PBE run on CuMnO2 (P-1), P = 4.5 GPa finished: volume = 11.3 Å3/atom [measured: CuMnO2 (C2/m) at ambient pressure: volume 11.38 Å³/atom (diffraction)]
PBE run on 24R-ZnS (R3m), +3% biaxial strain in the (11-20) plane finished: volume = 21.0 Å3/atom [measured: unstrained ZnS (16-layer polytype, P63mc): volume 19.78 Å³/atom (diffraction)]
PBEsol run on Mg2ZnO3 (C2/m) finished: volume = 9.5 Å3/atom
LDA run on CuSbF4 (Cmmm), at 3 GPa finished: volume = 13.7 Å3/atom
PBEsol run on L12 YIn3 finished: volume = 23.8 Å3/atom [measured: volume 24.33 Å³/atom (diffraction)]
LDA run on RhMn (P4/mmm) (remark: not the ground state) finished: volume = 11.8 Å3/atom [measured: volume 13.75 Å³/atom (diffraction)]
SevenNet-l3i5 (machine-learned potential) run on ZrWC2 (P-6m2), -1.2% (0001) biaxial strain finished: volume = 11.9 Å3/atom
PET-MAD-S 1.6 (machine-learned potential) run on Hf4CN3 (C2/m), C2/m starting geometry (form 1) finished: volume = 11.9 Å3/atom
optB88-vdW run on Tl6Sb5Bi (P-4m2) finished: volume = 40.6 Å3/atom
PBEsol run on NaBiO3 (C2/m) finished: volume = 15.2 Å3/atom [measured: NaBiO3 (R-3): volume 14.31 Å³/atom (diffraction)]
r²SCAN run on NbZr3O8 (I4/mmm), at 4.5 GPa finished: volume = 10.6 Å3/atom
r²SCAN run on Li2TaAsO6 (R3) finished: volume = 9.5 Å3/atom
PET-OMat-S (machine-learned potential) run on DyMnSi (Pnma) (remark: doubtful: it relaxed to a cell whose proportions differ from the given one's by over 8%) finished: volume = 18.0 Å3/atom
PET-OMat-S (machine-learned potential) run on Mg3ZnSn2O8 (R-3m) finished: volume = 11.7 Å3/atom
PBEsol run on M'-type LuTaO4 finished: volume = 11.8 Å3/atom [measured: volume 11.92 Å³/atom (diffraction)]
SevenNet-l3i5+D3(BJ) (machine-learned potential) run on Y3Ga2AlN6 (Cm) finished: volume = 14.3 Å3/atom
PBE run on Na2TaNbO6 (R3), +1% (0001) biaxial strain finished: volume = 12.4 Å3/atom
PBE run on MgGeN2 (R3m) finished: volume = 12.3 Å3/atom
PBE run on Sc2RuBiO6 (R3), -1.5% (0001) biaxial strain finished: volume = 12.7 Å3/atom
LDA run on InGaSeTe (R3m), -2% (0001) biaxial strain finished: volume = 28.2 Å3/atom
SevenNet-0 (machine-learned potential) run on KLiNb2O6 (R32), at 3 GPa finished: volume = 12.3 Å3/atom
PBEsol run on zinc-blende MnN, -2% (110) biaxial strain finished: volume = 9.2 Å3/atom
PBE run on MgZnO2 (P3m1), +0.8% uniaxial strain along [0001] finished: volume = 12.3 Å3/atom
PBEsol run on Li3Ag (Fm-3m), +1.6% (001) biaxial strain finished: volume = 16.2 Å3/atom
r²SCAN run on GeHfO4 (P-6m2) finished: volume = 25.2 Å3/atom [measured: GeHfO4 (I41/a): volume 10.34 Å³/atom (diffraction)]
GFN1-xTB (tight binding) run on alpha-Ti, +1.5% uniaxial strain parallel to [1-100] finished: volume = 18.4 Å3/atom [measured: unstrained Ti (P63/mmc): volume 17.66 Å³/atom (diffraction)]
PET-OMat-S (machine-learned potential) run on ZrTi3Si3Ge (Pm) finished: volume = 16.0 Å3/atom
PET-OMat-S (machine-learned potential) run on SnPbGe2Si16 (Pm), +3% (001) biaxial strain finished: volume = 23.3 Å3/atom
PBE run on Ag3Bi2SbSe6 (P-3m1) finished: volume = 24.9 Å3/atom
CHGNet 0.3.0 (machine-learned potential) run on TaWSi4 (C2/m), +2.4% (010) biaxial strain finished: volume = 14.3 Å3/atom
bond-order (force field) run on CdTe, +1% (111) biaxial strain finished: volume = 34.5 Å3/atom [measured: unstrained CdTe (F-43m): volume 34.01 Å³/atom (diffraction)]
PET-MAD-S 1.6 (machine-learned potential) run on cubic perovskite BaTiO3 finished: volume = 12.7 Å3/atom [measured: volume 12.86 Å³/atom (diffraction)]